DFT results

formula & symmetry & case & method & result & experimental value \\
\hline
Ca3S2BrCl & Cm & - & HSE06 & calculated lowest direct band-gap energy E_dir 4.506 eV; GH 19.32 GPa; Hill-averaged Young's modulus 48.28 GPa; Poisson's ratio (Voigt–Reuss–Hill average) 0.250; polycrystalline longitudinal sound velocity 4.753 km s⁻¹; polycrystalline shear wave velocity 2.746 km s⁻¹ & - \\
NaBaLaBr6 & P3 & - & WC & calculated lowest direct band-gap energy E_dir 3.243 eV & - \\
Mg3CdO4 & P3m1 & on the lattice of Mg3ZnO4 & HSE06 & calculated lowest direct band-gap energy E_dir 2.735 eV & - \\
cubic antiperovskite Mg3NSb & - & - & HSE06 & calculated lowest direct band-gap energy E_dir 1.540 eV & Mg3NSb (Pm-3m): smallest direct gap = 1.3 eV (film, 295 K, optical absorption onset) \\
GeSi3O8 & Cmmm & - & DD-r2SCANH & calculated lowest direct band-gap energy E_dir 7.686 eV & - \\
Zn2STe & P3m1 & -1.5% [0001] uniaxial strain & HSE06 & calculated lowest direct band-gap energy E_dir 1.277 eV & - \\
BeCN2 & I-4m2 & +1% [001] uniaxial strain & HSE06 & calculated lowest direct band-gap energy E_dir 5.375 eV & - \\
magnesium hafnate & R3c & - & DD-RSH-CAM & calculated lowest direct band-gap energy E_dir 8.435 eV & - \\
Pb2STe & R-3m & P = 2 GPa & r2SCAN & calculated lowest direct band-gap energy E_dir 0.698 eV & - \\
AlBNP & P3m1 & P = 10 GPa & PBEsol & calculated lowest direct band-gap energy E_dir 1.448 eV & - \\
B4CO4 & I-4 & - & r2SCAN & calculated lowest direct band-gap energy E_dir 6.415 eV & - \\
Ba4SeTe3 & Pmmm & (001) biaxial strain, ε∥ = -2.4%, ε⊥ = 0 & r2SCANh & calculated lowest direct band-gap energy E_dir 2.358 eV & - \\